Relaxed structures from a DFT study of Ru on Nb's site in LiNbO3 (R3c)

They can include metastable forms and reference structures, such as a clean host or a free molecule. Learned potentials proposed many of the starting structures, and made any amorphous part.

A periodic cell (Li16Nb15O48Ru, charge +3), relaxed in DD-RSH-CAM with forces of up to 0.27 eV/Å left:
80
Lattice="-5.1376 -8.8986 0 -10.2753 0 0 -5.1376 -2.9662 -9.2559" pbc="T T T"
Li -7.763 -7.383 -9.231
Li -12.835 -7.339 -9.243
Nb -17.799 -10.37 -8.676
Nb -12.88 -10.328 -8.563
Nb -10.292 -5.928 -8.582
Nb -15.406 -5.884 -8.52
O -14.469 -10.641 -7.664
O -17.425 -8.881 -7.657
O -9.243 -7.165 -7.661
O -11.894 -6.209 -7.674
O -14.787 -4.368 -7.662
O -9.731 -4.394 -7.679
O -9.365 -10.746 -7.572
O -12.216 -8.905 -7.62
O -14.387 -7.187 -7.645
O -6.746 -6.132 -7.628
O -11.903 -2.773 -7.61
O -6.709 -2.812 -7.64
Li -12.798 -4.529 -7.125
Li -7.863 -4.469 -7.101
Li -15.396 -8.891 -6.894
Li -10.306 -8.616 -6.9
Ru -5.194 -2.809 -6.486
Nb -12.887 -7.407 -6.223
Nb -7.688 -7.395 -6.238
Nb -10.29 -2.957 -6.222
O -10.982 -10.491 -5.467
O -5.81 -4.234 -5.476
O -16.009 -10.342 -5.352
O -13.881 -8.692 -5.35
O -8.791 -8.656 -5.376
O -8.253 -5.833 -5.35
O -8.65 -3.249 -5.36
O -16.376 -7.668 -5.348
O -11.223 -7.678 -5.346
O -13.419 -5.873 -5.33
O -11.335 -4.243 -5.331
O -13.858 -2.989 -5.305
Li -10.302 -5.938 -4.963
Li -7.71 -10.255 -4.606
Li -7.824 -1.515 -4.552
Li -15.313 -6.018 -4.546
Nb -15.425 -8.899 -3.91
Nb -10.235 -8.776 -3.858
Nb -7.818 -4.457 -3.86
Nb -12.777 -4.515 -3.849
O -11.878 -9.123 -3.06
O -6.708 -5.697 -3.061
O -4.191 -4.689 -3.077
O -7.096 -2.921 -3.112
O -4.126 -1.282 -3.098
O -6.767 -9.147 -3.041
O -14.824 -7.366 -3.045
O -9.607 -7.351 -2.957
O -12.234 -2.958 -3.022
O -9.255 -1.279 -3.039
O -11.84 -5.792 -2.938
O -9.379 -4.629 -2.935
Li -12.906 -7.478 -2.437
Li -5.14 -2.959 -2.387
Li -7.643 -7.458 -2.299
Li -10.303 -2.853 -2.28
Nb -10.256 -5.855 -1.56
Nb -5.149 -5.921 -1.596
Nb -7.7 -1.478 -1.616
Nb -2.59 -1.496 -1.616
O -13.447 -8.852 -0.733
O -8.296 -8.872 -0.717
O -11.228 -7.265 -0.652
O -6.172 -7.221 -0.734
O -13.83 -6.198 -0.665
O -8.656 -6.127 -0.655
O -5.763 -4.413 -0.729
O -3.607 -2.771 -0.739
O -8.728 -2.749 -0.723
O -11.232 -1.744 -0.733
O -6.09 -1.714 -0.735
O -10.918 -4.441 -0.647
Li -15.451 -8.945 -0.263
Li -5.032 -0.082 -0.013

A periodic cell (Li16Nb15O48Ru, charge +2, net moment 1 μB), relaxed in DD-RSH-CAM with forces of up to 0.11 eV/Å left:
80
Lattice="-5.1376 -8.8986 0 -10.2753 0 0 -5.1376 -2.9662 -9.2559" pbc="T T T"
Li -10.245 -2.987 -9.253
Nb -17.936 -10.373 -8.563
Nb -15.423 -5.963 -8.564
Nb -10.281 -5.925 -8.57
Nb -12.82 -10.403 -8.52
O -14.446 -10.648 -7.652
O -17.395 -8.853 -7.661
O -14.395 -7.21 -7.663
O -9.228 -7.178 -7.675
O -11.891 -6.21 -7.674
O -9.708 -4.402 -7.672
O -9.366 -10.608 -7.627
O -12.197 -8.914 -7.618
O -6.727 -6.111 -7.625
O -14.754 -4.381 -7.648
O -11.867 -2.761 -7.643
O -6.662 -2.819 -7.646
Li -10.205 -8.777 -7.059
Li -7.837 -4.449 -7.071
Li -12.773 -4.526 -7.002
Li -15.409 -8.903 -6.924
Ru -5.022 -2.995 -6.475
Nb -12.848 -7.438 -6.228
Nb -7.697 -7.403 -6.223
Nb -10.281 -2.957 -6.221
O -16.018 -10.341 -5.354
O -13.868 -8.707 -5.354
O -8.755 -8.666 -5.355
O -16.366 -7.655 -5.35
O -11.321 -4.253 -5.353
O -13.858 -3.154 -5.435
O -10.937 -10.511 -5.321
O -11.212 -7.712 -5.342
O -13.412 -5.908 -5.35
O -8.278 -5.848 -5.349
O -5.962 -4.286 -5.348
O -8.657 -3.237 -5.348
Li -10.283 -5.919 -4.756
Li -7.706 -10.292 -4.578
Li -15.331 -6.013 -4.572
Li -7.791 -1.526 -4.569
Nb -15.415 -8.902 -3.915
Nb -10.252 -8.808 -3.865
Nb -12.814 -4.491 -3.895
Nb -7.797 -4.459 -3.865
O -6.771 -9.152 -3.054
O -4.214 -4.696 -3.089
O -12.261 -2.939 -3.056
O -7.091 -2.925 -3.085
O -4.135 -1.282 -3.083
O -11.88 -9.126 -3.038
O -14.828 -7.374 -3.043
O -9.639 -7.341 -2.969
O -11.848 -5.744 -2.98
O -6.73 -5.722 -3.033
O -9.373 -4.653 -2.969
O -9.255 -1.287 -3.044
Li -5.131 -2.967 -2.37
Li -12.893 -7.436 -2.306
Li -7.654 -7.435 -2.292
Li -10.305 -2.902 -2.303
Nb -5.152 -5.918 -1.608
Nb -7.703 -1.47 -1.603
Nb -2.58 -1.488 -1.61
Nb -10.266 -5.923 -1.537
O -8.304 -8.866 -0.719
O -13.453 -8.847 -0.73
O -11.293 -7.225 -0.673
O -6.179 -7.213 -0.737
O -13.824 -6.175 -0.706
O -10.907 -4.404 -0.659
O -5.756 -4.405 -0.731
O -8.726 -2.755 -0.72
O -3.597 -2.769 -0.739
O -11.228 -1.725 -0.734
O -6.094 -1.71 -0.722
O -8.679 -6.143 -0.648
Li -15.433 -8.888 -0.143
Li -7.691 -4.409 0.001
Li -2.615 -4.444 -0.004
